Simulation summary

YAgS2 (C2, no. 5)
functional: r2SCANh
calculated smallest direct gap: 3.239 eV

PtTeS (P3m1)
functional: N12
density of states within about 0.4 eV of the Fermi level: 0.298 states/eV per atom

CsLaTe2 (R3m, no. 160)
functional: RS-DDH
calculated band gap: 2.7 eV

In7N2P4As (R3m, no. 160)
functional: MACE-MPA-0 (machine-learned potential)
lowest optical phonon at the zone centre (negative if imaginary): 25.55 cm⁻¹

Cd2Si2AsSb3 (C2, no. 5)
functional: DFT-HSE06
volume: 29 Å³ per atom

Gd2La2ON3 (Pm)
functional: DFT-r2SCAN
remark: doubtful: the cell and its end members may not have kept one structure
energy of mixing from GdLaO2 and GdLaN2 in the R-3m structure: -65.83 meV/atom

Zn2GaBiO6 (R3, no. 146)
functional: SevenNet-0 (machine-learned potential)
lowest optical phonon at the zone centre (negative if imaginary): 89.42 cm⁻¹

YMoN3 (Ama2, no. 40), -1.5% biaxial strain in the (010) plane
functional: DFT-HSE06
calculated smallest direct gap: 2.452 eV

Ag2ZnGeTe4 (I-4, no. 82)
functional: DFT-HSE06
calculated smallest direct gap: 0.872 eV
hole mass (harmonic mean over directions): 0.179 m_e

MnNi2Al3 (P4/mmm, no. 123)
functional: DFT-PBEsol
density of states within about 0.2 eV of the Fermi level: 0.461 states/eV per atom
spin polarisation near the Fermi level: -16.45 %
shear modulus (Hill average): 80.34 GPa
Young's modulus (Hill average): 206.9 GPa
elastic constant C11: 252.0 GPa
elastic constant C12: 105.1 GPa

MgZnGeSeS3 (P1, no. 1)
functional: DD-PBE0
calculated band gap: 3.3 eV

molybdic oxide-II (P21/m, no. 11)
functional: optB88-vdW
volume: 13 Å³ per atom
measured: MoO3 (Pnma): volume = 12.69 Å³/atom (diffraction)

ZrTiNbN3 (P312, no. 149)
functional: HISS
density of states within about 0.4 eV of the Fermi level: 0.393 states/eV per atom

B19 MoPt, -0.8% biaxial strain in the (010) plane
functional: SevenNet-l3i5 (machine-learned potential)
energy relative to the unstrained cell: 2.651 meV/atom
mean in-plane stress, positive in tension: -3.437 GPa

LiYPdSn (F-43m, no. 216)
functional: DFT-PBEsol
bulk modulus: 93 GPa

PtCoO2 delafossite, -1.2% biaxial strain in the (0001) plane
functional: SCAN
energy relative to the unstrained cell: 4.694 meV/atom
mean in-plane stress, positive in tension: -6.110 GPa

NaIrSe2 (R-3m, no. 166)
functional: DFT-r2SCAN
mean lattice thermal conductivity at 300 K: 5.086 W/(m K)
lattice thermal conductivity across the c axis at 300 K: 6.881 W/(m K)
lattice thermal conductivity along the c axis at 300 K: 1.496 W/(m K)
mean lattice thermal conductivity at 300 K with a single isotope of each element: 5.141 W/(m K)

YCo2P2 (I4/mmm, no. 139), -0.8% biaxial strain in the (100) plane
functional: revTPSS
density of states within about 0.2 eV of the Fermi level: 0.380 states/eV per atom
spin polarisation near the Fermi level: 1.00 %
largest spin moment on one atom: 0.692 μB

Sr2CuZn (R3m, no. 160), +3.6% uniaxial strain along [11-20]
functional: DFT-HSE06
lowest optical phonon at the zone centre (negative if imaginary): 64.38 cm⁻¹

RbSr2TaO5 (Immm, no. 71)
functional: DFT-PBEsol
electron effective mass: 1.40 electron masses

TaPd2Al (P4/mmm, no. 123), +2% biaxial strain in the (001) plane
functional: DFT-PBEsol
volume: 15 Å³ per atom

Na2ZnSnSe4 (I-42m, no. 121)
functional: DFT-r2SCAN
remark: doubtful
mean electronic relative permittivity: 4.987
long-wavelength refractive index (mean over directions): 2.233

InGaPAs (P3m1, no. 156)
functional: DFT-PBEsol
lowest optical phonon at the zone centre (negative if imaginary): 33.27 cm⁻¹

TaV3CN (Imm2, no. 44)
functional: PET-OMAD-S (machine-learned potential)
formation energy: -0.7 eV per atom